DFT results

When ZrSSe in P3m1 is calculated with HSE06+D3(BJ), the theoretical energy gap is 1.02 eV. In experiments on ZrSSe (alloy, P-3m1), the band gap is 1.32 eV (optical absorption).
When LaY2Cu in P4/mmm is calculated with vdW-DF2, the theoretical energy gap is 0.00 eV.
We ran HSE06 on GaB3As3Sb in Cm and found that its theoretical energy gap is 0.00 eV.
We ran HSE06 on MgHgO2 in R-3m (pressurized to 8 GPa) and found that its theoretical energy gap is 3.01 eV.
We ran evGW0@PBEsol on NaIn2GaI4 in P2/m and found that its theoretical energy gap is 2.11 eV.
We ran HISS on Ag2B in Fm-3m and found that its theoretical energy gap is 0.00 eV.
When Cs2Cd2SSe2 in C2/m (on the lattice of Rb2Cd2SSe2) is calculated with HSE06, the theoretical energy gap is 2.49 eV.
When NiGe in Pm-3m is calculated with r2SCAN, the theoretical energy gap is 0.00 eV.